HgZnSeTe in Pmn21 was studied in PBEsol, where its volume equals 27.9 Å3/atom. TaTi5WCo5 in Imm2 was studied in EAM (force field), where its volume equals 14.8 Å3/atom. Within r2SCAN, Sc6Sb5Te in C2/m is found to have a volume of 25.4 Å3/atom. Within vdW-DF2, Ti4Fe3RuAl8 in P-43m is found to have a volume of 14.3 Å3/atom. Within r2SCAN, Pd20AgAu3 in I4/mmm is found to have a volume of 15.3 Å3/atom. Rb2RuCl4Br2 in I4/mmm was studied in LDA, where its volume equals 25.3 Å3/atom. Within PBEsol, Tc2P3 in C2/m is found to have a volume of 14.0 Å3/atom. Within r2SCAN, Zr2MoGe2 in P4/mbm is found to have a volume of 17.9 Å3/atom. Within PBEsol, CoNi3B2 in Fmm2 is found to have a volume of 8.4 Å3/atom. When TlInTe2 (I4/mcm) is measured, the volume is 32.38 Å³/atom (diffraction). TlSe-type thallium indium ditelluride in I4/mcm was studied in PET-OMat-S (machine-learned potential), where its volume equals 34.9 Å3/atom. Mg2MnSe3 in Imm2 was studied in PBEsol (remark: not the ground state), where its volume equals 25.5 Å3/atom. Within r2SCAN, SrNa2S2 in P-3m1 is found to have a volume of 24.6 Å3/atom. Sc5ZrP6 in C2/m was studied in r2SCAN, where its volume equals 18.7 Å3/atom. LiCNS in Pnma was studied in HSE06, where its volume equals 15.4 Å3/atom. Within EAM (force field), Ti3Mo2Co in P4/mmm is found to have a volume of 15.8 Å3/atom. SrCaScCuO6 in F-43m was studied in SevenNet-0 (machine-learned potential), where its volume equals 12.2 Å3/atom. Measurements on PbSnO3 (Fd-3m) find a volume of 15.39 Å³/atom (diffraction). lead metastannate (PbSnO3) in C2/m was studied in r2SCAN, where its volume equals 15.6 Å3/atom. Li4ZnN2 in R-3m was studied in r2SCAN, where its volume equals 10.2 Å3/atom. Within HSE06, Ba3La6Co2Cu in P-31m is found to have a volume of 39.1 Å3/atom. Experimentally, MgCe (Pm-3m) has a volume of 29.61 Å³/atom (diffraction). Within PET-OMat-S (machine-learned potential), MgCe in Pm-3m is found to have a volume of 28.0 Å3/atom. Within PBEsol, GaBN2 in P3m1 is found to have a volume of 8.6 Å3/atom. ordered Mg2Si0.25Ge0.75 in Pm-3m was studied in WC, where its volume equals 21.4 Å3/atom. BaBi2O6 in P-31m was studied in r2SCAN, where its volume equals 17.5 Å3/atom. Ca2IrPdZn in Imm2 was studied in r2SCAN, where its volume equals 20.7 Å3/atom. CuAg3Cd2I8 in C2 was studied in PBEsol, where its volume equals 35.1 Å3/atom. Within HSE06, Cu2HgSiS2Te2 in P1 is found to have a volume of 23.5 Å3/atom. MgMo2Ni3 in P4/mmm was studied in PBEsol, where its volume equals 12.9 Å3/atom. Within PET-MAD-S 1.6 (machine-learned potential), Mg2Pd3Sb in P-3m1 is found to have a volume of 16.6 Å3/atom. Within r2SCAN, Ga3As2N in Cmc21 is found to have a volume of 18.2 Å3/atom. Na2MgCoF6 in R3 was studied in PBEsol, where its volume equals 11.8 Å3/atom. Within SevenNet-0 (machine-learned potential), BaAg2O2 in I41/amd is found to have a volume of 19.5 Å3/atom. Mg2Y2Pd8SnPb3 in Cm was studied in SevenNet-0 (machine-learned potential), where its volume equals 19.4 Å3/atom.